Simulation summary

1. aluminum orthophosphate in No. 4: PBEsol calculated lowest direct bandgap 5.572 eV
2. Al2NP in R3m, (11-20) surface, 8.6 Å film: PBE calculated lowest direct bandgap 0.976 eV
3. (0001)-oriented corundum-type gallia surface, 13.5 Å film: rSCAN calculated lowest direct bandgap 3.458 eV [experiment: bulk Ga2O3 (corundum, R-3c): smallest direct gap = 5.32 eV]
4. calcium cadmium fluoride (CaCdF4) in No. 123, (101)-oriented surface, 12.7 Å film: PBE0@PBE calculated lowest direct bandgap 7.097 eV
5. (110)-oriented GeSiO4 surface in No. 109, 8.6 Å film: HSE06 calculated lowest direct bandgap 4.964 eV
6. (11-20)-oriented ZnSiCS surface in No. 160, 9.9 Å film: HSE06@PBE calculated lowest direct bandgap 2.135 eV
7. indium oxychloride in No. 59: r²SCAN+rVV10 calculated lowest direct bandgap 3.176 eV
8. antimony tritelluride in No. 166, nanosheet, 1 layer: PBEsol+D3(BJ) calculated lowest direct bandgap 0.993 eV
9. (010)-oriented monoclinic lithium metazirconate surface, 4.5 Å film: PBE calculated lowest direct bandgap 1.799 eV [experiment: bulk Li2ZrO3 (C2/c): smallest direct gap = 5.5 eV (powder, UV-vis diffuse reflectance)]
10. Sb2STe2 in R3m: HSE06@PBE calculated lowest direct bandgap 0.645 eV
11. magnesium cadmium oxide (Mg2CdO3) in No. 71, (010)-oriented surface, 9.0 Å film: PBE0@PBE calculated lowest direct bandgap 3.945 eV
12. hafnium tin oxide (HfSnO4) in No. 30: HSEsol calculated lowest direct bandgap 4.720 eV
13. Mg2PBr in No. 160: SCAN calculated lowest direct bandgap 0.817 eV
14. lithium gold sulfide (Li3AuS2) in No. 72, (010)-oriented surface, 5.6 Å film: PBEsol calculated lowest direct bandgap 2.375 eV
15. (11-20)-oriented CdZnSSe surface in No. 156, 6.1 Å film: HSE06@PBE calculated lowest direct bandgap 2.871 eV [experiment: Cd0.5Zn0.5S0.5Se0.5 (wurtzite, P63mc): band gap = 2.43 eV (film, 300 K, optical transmission)]
16. Sn3GeSe8 in No. 10, nanosheet, 2 layers: HSE06@PBE calculated lowest direct bandgap 1.106 eV
17. BiSbSeTe2 in No. 160, nanosheet, 1 layer: HSE06 calculated lowest direct bandgap 1.448 eV
18. Mo2SSe3 in No. 10: HSE06@PBE calculated lowest direct bandgap 1.669 eV
19. cadmium mercury telluride (CdHgTe2) in No. 160, (11-20)-oriented surface, 7.1 Å film: LDA calculated lowest direct bandgap 1.322 eV
20. Zr2Se3S3 in No. 6: LDA calculated lowest direct bandgap 0.401 eV
21. CdZnSe2 in R3m, (11-20) surface, 10.3 Å film: AM05 calculated lowest direct bandgap 1.719 eV [experiment: bulk CdZnSe2 (alloy, F-43m): band gap = 2.1 eV (experimental value quoted from Adachi's 2009 compilation)]
22. WMoS2Se2 in No. 8: r2SCAN calculated lowest direct bandgap 1.516 eV [experiment: WMoS2Se2 (alloy, P63/mmc): optical gap = 1.74 eV (nanostructure, UV-Vis absorbance)]
23. (0001)-oriented intermetallic Rb3Bi surface in No. 194, 17.4 Å film: PBE (remark: doubtful: the gap is so narrow that the bands may be crossed or inverted) calculated lowest direct bandgap 0.148 eV
24. MgGeO3 in C2/m, (100) surface, 18.5 Å film: RPBE calculated lowest direct bandgap 2.517 eV [experiment: bulk MgGeO3 (Pbca): optical gap = 5.68 eV (polycrystal, 295 K, diffuse reflectance)]
25. rock-salt CsCl in Fm-3m, (001) surface, 7.1 Å film: HSE06 calculated lowest direct bandgap 5.718 eV [experiment: bulk CsCl (CsCl type, Pm-3m): band gap = 8.3 eV (mostly low-temperature values)]
26. calcium zinc bismuth fluoride (CaZnBiF) in No. 129, (100)-oriented surface, 8.4 Å film: PBEsol+D3(BJ) (remark: doubtful: the gap is so narrow that the bands may be crossed or inverted) calculated lowest direct bandgap 0.113 eV
27. indium scandium nitride (InScN2) in No. 156: HSE06 calculated lowest direct bandgap 2.511 eV
28. Cd3HgTe4 in Cm: HSE06@PBE calculated lowest direct bandgap 0.990 eV [experiment: Cd0.75Hg0.25Te (alloy, F-43m): optical gap = 1.15 eV (film, electrodeposited as x = 0.72, annealed at 300 C with Hg loss, optical absorption)]
29. indium(III) antimonide, slab cut parallel to the (110) plane, about 9 Å thick: PBEsol+D3(BJ) calculated lowest direct bandgap 0.909 eV
30. BaSeS in Cc, (010) surface, 7.4 Å film: HSE06@PBE calculated lowest direct bandgap 2.024 eV
31. tin silicide (SnSi2) in No. 119, (100)-oriented surface, 8.3 Å film, hydrogen-capped: HSE06@PBE calculated lowest direct bandgap 1.439 eV
32. (010)-oriented SnGeTe2 surface in No. 8, 6.4 Å film: PBEsol calculated lowest direct bandgap 0.511 eV